Computed values

Task: estimate the r2SCAN result for a random alloy of VₓTa₁₋ₓB (x = 0.233) (Cmcm, no. 63).
Answer: volume per atom 10.8 A^3/atom

Q: What does r2SCAN+rVV10 give for Sc₂Rb₂As₂O (I4/mmm, no. 139)?
A: The volume per atom is 24.0 A^3/atom.

Task: estimate the r2SCAN+rVV10 result for KBiHg2Br8 (P-1).
Answer: volume per atom 33.9 A^3/atom

Q: What does r2SCAN+rVV10 give for CuP₁₀ (P-1, no. 2)?
A: The volume per atom is 20.2 A^3/atom.

Task: estimate the r2SCAN+rVV10 result for a random alloy of MoₓW₁₋ₓSe₂ (x = 0.111) (P6₃/mmc, no. 194).
Answer: volume per atom 20.7 A^3/atom

Experimentally, NbAs2 (C2/m) has a volume of 18.01 Å³/atom (295 K, diffraction).
Task: estimate the r2SCAN result for NbAs₂ (C2/m, no. 12).
Answer: volume per atom 18.2 A^3/atom

Experiment gives BiSbO4 (C2/c) a volume of 12.86 Å³/atom (293 K, diffraction).
Task: estimate the r2SCAN result for kyawthuite (BiSbO₄).
Answer: volume per atom 13.1 A^3/atom

Task: estimate the r2SCAN result for NbTiBiO₆ (P1, no. 1).
Answer: volume per atom 13.4 A^3/atom